Simulation summary

At the SevenNet-0 (machine-learned potential) level, orthorhombic BaSrRu2O6 [Amm2] shows a bulk modulus K of 136 GPa.
At the DFT-LDA level, Si-XII shows a bulk modulus K of 85 GPa. As measured, it has a bulk modulus of 108 GPa (Si-XII (r8), pressure derivative fixed at 5, compression).
According to SevenNet-l3i5+D3(BJ) (machine-learned potential), monoclinic Pb2SiGeO8 [Pm] has a bulk modulus K of 139 GPa.
At the PET-OMat-S (machine-learned potential) level, tetragonal PrVO2S [P4/mmm] shows a bulk modulus K of 127 GPa.
According to DFT (r2SCAN), fluorite-type SnO2 (lattice parameters set to ZrO2 values) has a bulk modulus K of 217 GPa. Measurements on unstrained SnO2 (P42/mnm) find a bulk modulus of 205 GPa.
According to revPBE, tetragonal ordered In0.5Sc0.5N [P4/mmm] has a bulk modulus K of 164 GPa.
At the SevenNet-0 (machine-learned potential) level, orthorhombic SnCd2SeTe2 [Imm2] shows a bulk modulus K of 44 GPa.
According to PET-OMat-S (machine-learned potential), monoclinic PdNi3Ge2Si2 [Pm] has a bulk modulus K of 142 GPa.
At the PET-OMAD-S (machine-learned potential) level, monoclinic HfWN2 [C2/m] shows a bulk modulus K of 294 GPa.
At the DFT (PBE) level, trigonal KTlCl2 [P-3m1] shows a bulk modulus K of 18 GPa.
According to PET-OMat-S (machine-learned potential), PtNiCu2 [C2/m] has a bulk modulus K of 183 GPa.
According to PET-OMat-S (machine-learned potential), rhombohedral Li2SbNbO6 [R-3] has a bulk modulus K of 140 GPa.
According to MACE-MPA-0 (machine-learned potential), cubic Ag3Al [Fm-3m] has a bulk modulus K of 98 GPa.
At the PET-OMAD-S (machine-learned potential) level, tetragonal NbP [I41md] shows a bulk modulus K of 176 GPa. Experiment gives it a bulk modulus of 207 GPa (synchrotron XRD in a diamond anvil cell).
According to DFT (PBEsol), Li [Im-3m] has a bulk modulus K of 14 GPa. Experimentally, it has a bulk modulus of 11.8 GPa (bcc).
At the vdW-DF2 level, trigonal ordered Mg0.5Hg0.5Se [P3m1] shows a bulk modulus K of 38 GPa.
At the DFT (PBE) level, GaAlSeO6 [P-421m] shows a bulk modulus K of 188 GPa.
According to PET-OMAD-S (machine-learned potential), Cd2PI [P3m1] has a bulk modulus K of 31 GPa.
According to vdW-DF-cx, face-centered cubic Ir has a bulk modulus K of 382 GPa. Experiment gives it a bulk modulus of 370 GPa (fcc).
At the DFT (PBE) level, trigonal CuAl3 [P-3m1] shows a bulk modulus K of 93 GPa.
At the DFT-LDA level, rhombohedral BiAl3O6 [R3] shows a bulk modulus K of 191 GPa.
According to MACE-MPA-0 (machine-learned potential), trigonal Sn3S2Se [P-3m1] has a bulk modulus K of 53 GPa.
According to DFT (PBEsol), rhombohedral InMnCl3 [R3m] (remark: not the ground state) has a bulk modulus K of 34 GPa.
At the MACE-MPA-0+D3(BJ) (machine-learned potential) level, CsSnClBr2 [P4/mmm] shows a bulk modulus K of 21 GPa.